First-principles data

| crystal | symmetry | case | method | remark | result | experiment |
|---|---|---|---|---|---|---|
| SrCaGaTaO6 | I-4 | - | r2SCAN meta-GGA | - | V/N 12.0 Å³ per atom | - |
| GaAl2As3 | Imm2 | - | DFT (PBE) | - | mh* (harmonic average over directions) 0.187 m0 | - |
| Zr6NbN7 | R-3m | -1.5% biaxial strain in the (0001) plane | DFT (PBEsol) | - | a-axis lattice constant 3.154 Å; cell length c 55.53 Å; density 7.686 g/cc; average distance from each atom to its closest neighbor 2.246 Å; shortest Nb–X distance (X in the first shell) 2.210 Å; longest Nb–X distance (X = first-shell neighbor) 2.210 Å | - |
| NiAs-type VP | - | - | DFT (PBE) | - | V/N 13.4 Å³ per atom | volume 13.62 Å³/atom (diffraction) |
| TiO | P63/mmc | - | RPBE | doubtful: it includes the strain energy of another functional's geometry | E_f -2.18 eV/atom | TiO (phase not stated): formation enthalpy -542.9 kJ/mol (298 K) |
| WSTe | P-3m1 | (0001)-plane biaxial strain: -0.75% | PBE+D3(BJ) | - | strain energy 1.713 meV/atom; average in-plane stress (tensile positive) -1.716 GPa | - |
| Ba3Zr2TiO9 | P4/mmm | -0.5% axial strain in the [110] direction | MACE-MPA-0 (machine-learned potential) | - | strain energy 0.259 meV/atom; uniaxial stress (+ tensile, − compressive) -1.129 GPa | - |
| Ca2TiZrO6 | P4/mmm | under 2 GPa | r2SCAN meta-GGA | - | a-axis lattice constant 5.605 Å; cell length c 4.000 Å; density 4.166 g/cc; average distance from each atom to its closest neighbor 2.119 Å; shortest Zr–X distance (X in the first shell) 2.000 Å; longest Zr–X distance (X = first-shell neighbor) 2.045 Å | - |
| β-InSe | - | - | PBE+D3(BJ) | - | elastic stiffness c33 39.30 GPa; elastic stiffness c44 9.05 GPa; ν_VRH 0.276 | - |
| Cd2SSe | R-3m | - | r2SCAN meta-GGA | - | density 6.433 g/cc; average distance from each atom to its closest neighbor 2.772 Å; a-axis lattice constant 3.943 Å; cell length c 19.32 Å; Cd-site bond length averaged over the 6 nearest neighbours 2.788 Å | - |
| Sn2ZnF6 | Immm | - | DFT-LDA | - | V/N 13.8 Å³ per atom | - |
| NaSrP | P-62m | (0001)-plane biaxial strain: -0.5% | HSE06@PBE | - | calculated minimum direct energy gap 2.050 eV | - |